Formula, Symmetry, Case, Theory, Remark, Result, experiment
orthorhombic caesium lead bromide, -, -1.6% axial strain in the [010] direction, HSE, -, calculated smallest direct gap 3.899 eV; median energy of the optical transitions 6.951 eV, -
InGa3Al4As8, C2, at 4.5 GPa, HSE, -, calculated smallest direct gap 1.808 eV; hole mass (harmonic mean over directions) 0.221 m_e, -
GeSc4Se7, P-3m1, +0.75% uniaxial strain along [11-20], r²SCAN, -, calculated smallest direct gap 1.645 eV, -
keatite (silicon(IV) oxide), P4_32_12, -4.5% axial strain in the [110] direction, HSE, -, calculated smallest direct gap 7.513 eV, "unstrained SiO2 (P42/mnm): optical gap = 8.75 eV (single crystal, 290 K, optical absorption threshold)"
CaLa2SnO6, R-3, -, r²SCAN, -, calculated smallest direct gap 5.134 eV, -
Ba3SrMg2Si4O14, Cm, "+3% strain along [010], no Poisson relaxation", HSE, -, "calculated smallest direct gap 6.198 eV; energy relative to the unstrained cell 6.237 meV/atom; uniaxial stress, positive in tension 4.744 GPa", -
tin(IV) oxide (SnO2), P4_2/mnm, keeping the TiO2 lattice, WC, -, calculated smallest direct gap 2.869 eV, SnO2 (P42/mnm): band gap = 3.5 eV (n-type electrode)
RbTlIn2Cl4, P2/m, -, r²SCAN, -, calculated smallest direct gap 2.460 eV, -
RbLiZnTe2, I-4m2, -, HSE, -, calculated smallest direct gap 2.540 eV, -
Sr3MoO6, P2_1/c, -, GGA-PBEsol, -, calculated smallest direct gap 2.531 eV, -
MgLa2SiO6, R-3, -, TM, -, calculated smallest direct gap 3.994 eV, -
Sb2O2Se, Immm, pressure: 0.5 GPa, HSE, doubtful, calculated smallest direct gap 0.860 eV, -
Sr2Zr3O8, C2/m, pressure: 12 GPa, RS-DDH, -, calculated smallest direct gap 6.716 eV, -
cubic tricopper nitride, -, +0.8% (110) biaxial strain, TASK, -, calculated smallest direct gap 0.841 eV, "Cu3N (Pm-3m): smallest direct gap = 1.79 eV (direct Tauc gap, N-rich film sputtered in pure N2 at 3.5 Pa, surface oxidised, transmission)"
hexagonal Al4SiC4, -, -, r²SCAN, -, calculated smallest direct gap 2.146 eV, "smallest direct gap = 3.2 eV (hexagonal wurtzite-type Al4SiC4, phase modulated spectroscopic ellipsometry)"
CsNbS3, Amm2, -, HSE, -, calculated smallest direct gap 2.426 eV, -